DFT results

Calculations on monoclinic Ag₂ScPd₂ [C2/m] with PET-MAD-S 1.6 (machine-learned potential) (remark: without LO-TO splitting) yield a top zone-centre optical mode of 215 cm^-1. Calculations on MgAcGeBr [R-3m] (at 1 GPa) with HSE06+D3(BJ) yield a theoretical band-gap energy of 1.31 eV. With SevenNet-l3i5 (machine-learned potential), we obtain for tetragonal VPd₂Pt [P4/mmm] (-2.4% biaxial strain in the (100) plane) (remark: without LO-TO splitting) a top zone-centre optical mode of 235 cm^-1. With PET-MAD-S 1.6+D3(BJ) (machine-learned potential), we obtain for orthorhombic Cd₃Hg₃Se₂Te₄ [C222] an average volume per atom of 32.7 Å3/atom. With HISS, we obtain for full-Heusler VRu₂Si (at 7.5 GPa) (remark: not the ground state) a N(E) within ~0.2 eV of EF of 0.404 states/eV per atom, a spin polarisation of the electronic states near the Fermi level of 97.54 % and a maximum atom-resolved spin moment of 1.181 μB. Calculations on Zr3TiSi4 [Pm] with r2SCAN+SOC yield a N(E) within ~0.2 eV of EF of 0.256 states/eV per atom. With r2SCAN, we obtain for tetragonal CsSrAs [P4/nmm] a ΔHf of -1.01 eV atom⁻¹. Calculations on V2CuSi [P4/mmm] (on the lattice of V2CuAl) with r2SCAN yield a ρλ along the c-axis of 15.68 10⁻¹⁶ Ω m². With HSE06, we obtain for orthorhombic Hf₂CrN₃ [Immm] a N(E) within ~0.2 eV of EF of 0.171 states/eV per atom, a spin polarisation of the electronic states near the Fermi level of -11.83 % and a maximum atom-resolved spin moment of 2.929 μB. Calculations on tetragonal RaAuSeF [P4/nmm] (-1% biaxial strain in the (110) plane) with HSE06 yield an out-of-plane strain normal to (110) of 1.319 %. Calculations on rhombohedral In₇P₂As₃Sb₂ [R3m] with GFN1-xTB (tight binding) (remark: without LO-TO splitting) yield a top zone-centre optical mode of 333 cm^-1. Calculations on TiV2Mo [F-43m] with PBEsol (remark: doubtful) yield an electron-phonon coupling strength λ of 1.506 and a 300 K electron mean free path of 1.393 nm. Calculations on orthorhombic NaLi₂O₉ [Imm2] with HSEsol yield a theoretical band-gap energy of 0.00 eV. Calculations on cubic MnCo₂Al [Fm3̄m] (+1.6% biaxial strain in the (001) plane, other dimensions held) with LDA yield a magnetic moment of 1.01 μB/atom. In experiments on unstrained MnCo2Al (Fm-3m), the saturation moment per atom is 1 μB. With r2SCAN, we obtain for orthorhombic SrAg₂GaGe [Imm2] (remark: without LO-TO splitting) a top zone-centre optical mode of 204 cm^-1. Calculations on tetragonal Sr₂ScO₃H [I4mm] with PBEsol yield a modulus of rigidity (Hill average) of 53.88 GPa, an E_Hill of 136.6 GPa, a second-order elastic constant C11 of 185.6 GPa, a second-order elastic constant C12 of 60.79 GPa and a second-order elastic constant C13 of 55.27 GPa. Calculations on trigonal WNbMo₄ [P3̄m1] with r2SCAN yield a unit cell dimension a of 4.492 Å, a lattice constant c of 5.499 Å, a calculated density of 11.41 g/cc and an average nearest-neighbor distance of 2.737 Å. Calculations on PbHg2TeSSe [P21] (on the lattice of CdHg2TeSSe) with PET-MAD-S 1.6 (machine-learned potential) yield a minimum optical phonon frequency ω_min at the Γ point (imaginary modes negative) of 20.94 cm^-1. With LDA, we obtain for tetragonal Au₂CdI₄ [P4̄2m] (remark: without LO-TO splitting) a top zone-centre optical mode of 155 cm^-1. Calculations on Ta2VNi [P4/mmm] with HSE06 yield a Debye temperature (elastic) of 293.4 K. Calculations on Ba2TaMnO6 [Fm-3m] with HSE06 (remark: not the ground state) yield a maximum atom-resolved spin moment of 3.927 μB. With r2SCAN, we obtain for BeZnCdTe3 [Cc] (remark: without LO-TO splitting) a top zone-centre optical mode of 434 cm^-1. With MACE-MPA-0 (machine-learned potential), we obtain for NaCd2AlS4 [I-42m] an average volume per atom of 24.7 Å3/atom. Calculations on gamma′-TaCo₃ with r2SCAN yield an average volume per atom of 11.7 Å3/atom. Experiment gives TaCo3 (Pm-3m) a volume of 12.36 Å³/atom (diffraction). With HSE06, we obtain for hexagonal PtZn₂Ge [P6₃/mmc] a ΔHf of -0.36 eV atom⁻¹. With r2SCAN0, we obtain for AgHg2AlTe4 [I-42m] a theoretical min. direct gap of 1.792 eV. With PBEsol, we obtain for CaCo2SiSb [I4mm] (+1.2% biaxial strain in the (001) plane) (remark: without LO-TO splitting) a top zone-centre optical mode of 386 cm^-1. With r2SCAN, we obtain for Sn4PbGeSi2 [Cm] (-1.5% biaxial strain in the (001) plane) a first-shell Si bond distance (max.) of 2.663 Å and an out-of-plane strain normal to (001) of 1.167 %. With HSE06, we obtain for Z phase (NbCrN) a minimum optical phonon frequency ω_min at the Γ point (imaginary modes negative) of 146.8 cm^-1. Calculations on orthorhombic In₂B₂AsSb₃ [Pmm2] with HSE06 yield a ΔHf of 0.30 eV atom⁻¹. With optB88-vdW, we obtain for tetragonal Ba₂SH₂ [I4/mmm] an average volume per atom of 23.4 Å3/atom. Calculations on half-Heusler HfPtGe [F4̄3m] (+2.4% uniaxial strain along [001]) with HSE06 yield an average volume per atom of 19.4 Å3/atom.